First-principles data

Calculations on MgPbY (I4/mmm) with r2SCAN, from the Fermi surface yield an average plasma frequency of 2.97 eV.
With r2SCAN+D4, we obtain for HgXe3 (P63/mmc) a volumetric mass density of 3.29 g/cm3 and a ΔE vs. competing phases of 136 meV atom⁻¹.
With BEEF-vdW, we obtain for Cd3Yb (P63/mmc) a formation energy per atom of -0.25 eV atom⁻¹.
Calculations on SnAs (Pm-3m) with r2SCAN+rVV10 yield a formation energy per atom of 0.27 eV atom⁻¹.
With PBEsol, harmonic, we obtain for LiSmSiO4 (I-4) a PBEsol frequency of the lowest zone-center optical mode (imaginary given as negative) of 178 1/cm, a PBEsol maximum zone-center phonon frequency without the nonanalytic term of 875 1/cm, a min ωph(q) over cell-doubling q (PBEsol, < 0 if imaginary) of 81 1/cm, a GGA-PBEsol frequency of the leading phonon instability (negative, 0 if absent) of 0 1/cm, a maximum phonon frequency (PBEsol) of 977 1/cm and a ⟨ωph⟩ from PBEsol of 440 1/cm.
Calculations on Ag3O2 (R-3m) with DFT-r2SCAN yield a formation energy per atom of -0.04 eV atom⁻¹.
With DFT-PBEsol, we obtain for CdGaLi (Pnma) a net magnetization of 0.00 Bohr magnetons per atom.
With r2SCAN+rVV10, we obtain for GeCl2 (germanium dichloride) (R-3) a volumetric mass density of 2.86 g/cm3 and an atomization energy per atom of 3.13 eV atom⁻¹.
Calculations on Be4C3V (R-3m) with time-dependent LDA yield a main peak position of the TDDFT energy-loss function of 23.9 eV.
Calculations on Bi2LuY (R-3m) with DFT-r2SCAN yield a volumetric mass density of 9.22 g/cm3, an atomization energy per atom of 4.27 eV atom⁻¹ and a density of states at the Fermi level of 0.114 per eV per atom.
With DFT-r2SCAN, we obtain for Cs2F2O4Os (Cmc21) an optical permittivity ε_opt of 2.69, a lowest optical phonon frequency ω_opt(Γ) of 31 1/cm and a highest phonon frequency at Γ with the non-analytical term correction of 935 1/cm.
Calculations on Br2Cl2InK3 (Cmmm) with DFT-HSE06 yield a calculated minimum direct band gap of 4.01 eV.
Calculations on Br4PSZr4 (Pm) with DFT (LDA) yield a formation energy per atom of -1.51 eV atom⁻¹.
With DFT-r2SCAN, we obtain for GeSb3Zr2 (P-4m2) a volumetric mass density of 7.56 g/cm3, a ΔE vs. competing phases of -2 meV atom⁻¹, an atomization energy per atom of 4.46 eV atom⁻¹ and a density of states at the Fermi level of 0.31 per eV per atom.
Experiment gives IrLaSi3 (I4mm) a volume of 17.99 Å³/atom (diffraction). With DFT (LDA), we obtain for IrLaSi3 (I4mm) a cell volume per atom of 17.5 Å3/atom.
Calculations on Ac2O9Zr3 (Pmma) with DFT-r2SCAN yield a formation energy per atom of -3.74 eV atom⁻¹.
With r2SCAN+D4 with independent particles and HSE06's gap, at 589 nm, we obtain for WSBr4 (tungsten thiotetrabromide) (I4) (gap: HSE06, wavelength: 589, thickness: 500) a refractive index at 589 nm (for photon energies below the direct gap) of 2.66 and a double refraction at 589 nm (if that is longer than the direct-gap wavelength) of 0.278.
With DFT-HSE06, we obtain for CsF4RbSn (Pnma) a calculated band gap of 2.24 eV.
Calculations on HgIr2S4 (Fd-3m) with DFT-r2SCAN yield a calculated band gap of 1.09 eV.
Calculations on Cl10K7Na3 (Cmmm) with DFT-r2SCAN (remark: without LO-TO splitting) yield a maximum zone-center phonon frequency (no LO-TO splitting) of 205 1/cm.
Calculations on Au2Sr (Imma) with DFT-r2SCAN yield a hyperbolic bandwidth of 0.00 eV, a CIELAB chroma C*ab of 7, a lightness L* of 75, a CIELAB red–green component of -7, a b* of 1 and a lowest of the three principal plasma energies of 3.92 eV.
Calculations on HgPbTbTl5 (Immm) with DFT-PBEsol yield a cell volume per atom of 26.8 Å3/atom.
With DFT-HSE06, we obtain for Sr3UO6 (tristrontium uranate) (R3) a calculated band gap of 4.19 eV.
Calculations on AlNbO6PbSr (F-43m) with DFT-HSE06 yield a calculated band gap of 4.22 eV.